[GGA-PBEsol] tetragonal Zn3AuPt2 (space group P4/mmm): elastic constant C33 = 197.8 GPa, elastic constant C44 = 59.57 GPa, Poisson's ratio (Hill average) = 0.367, longitudinal speed of sound in a polycrystal = 4.032 km/s, transverse speed of sound in a polycrystal = 1.851 km/s, elastic Debye temperature = 254.9 K
[GGA-PBEsol] hexagonal ScFrSe2 (space group P63/mmc): elastic constant C33 = 92.21 GPa, elastic constant C44 = 25.67 GPa, Poisson's ratio (Hill average) = 0.253, longitudinal speed of sound in a polycrystal = 3.515 km/s, transverse speed of sound in a polycrystal = 2.021 km/s, elastic Debye temperature = 218.2 K
[r²SCAN] MgSiN2 (space group P3m1): elastic constant C33 = 342.0 GPa, elastic constant C44 = 66.38 GPa, Poisson's ratio (Hill average) = 0.266, longitudinal speed of sound in a polycrystal = 9.664 km/s, transverse speed of sound in a polycrystal = 5.456 km/s, elastic Debye temperature = 817.4 K; vs expt.: MgSiN2 (Pna21): Poisson's ratio = 0.246 (powder), longitudinal speed of sound = 10.33 km/s (polycrystal), transverse speed of sound = 5.99 km/s (polycrystal), Debye temperature = 900 K (polycrystal, from elastic constants)
[LDA] tetragonal Bi2Sn2ZrTi (space group P4mm): elastic constant C33 = 176.9 GPa, elastic constant C44 = 57.42 GPa, Poisson's ratio (Hill average) = 0.227, longitudinal speed of sound in a polycrystal = 4.248 km/s, transverse speed of sound in a polycrystal = 2.524 km/s, elastic Debye temperature = 293.4 K
[GGA-PBEsol] tetragonal NiCuLaGe2 (space group I-4m2): elastic constant C33 = 169.0 GPa, elastic constant C44 = 43.43 GPa, Drude plasma energy (mean over directions) = 5.053 eV, Drude plasma energy (in the basal plane) = 4.564 eV, Drude plasma energy (along c) = 5.912 eV, resistivity times mean free path, ρλ (mean over directions) = 12.44 10⁻¹⁶ Ω m²
[GGA-PBEsol] tetragonal Ru2LiB2 (space group P4/mbm): elastic constant C33 = 584.4 GPa, elastic constant C44 = 170.4 GPa, Poisson's ratio (Hill average) = 0.269, longitudinal speed of sound in a polycrystal = 7.358 km/s, transverse speed of sound in a polycrystal = 4.138 km/s, elastic Debye temperature = 648.1 K
[GGA-PBEsol] hexagonal AlCuZr (space group P-6m2): elastic constant C33 = 118.0 GPa, elastic constant C44 = 93.65 GPa, highest zone-centre vibration of the computed cell = 350.0 cm⁻¹, resistivity times mean free path, ρλ (in the basal plane) = 17.62 10⁻¹⁶ Ω m², Poisson's ratio (Hill average) = 0.298, longitudinal speed of sound in a polycrystal = 5.685 km/s
[rVV10] trigonal Pt2HfSSe5 (space group P3m1): elastic constant C33 = 36.84 GPa, elastic constant C44 = 17.89 GPa, Poisson's ratio (Hill average) = 0.243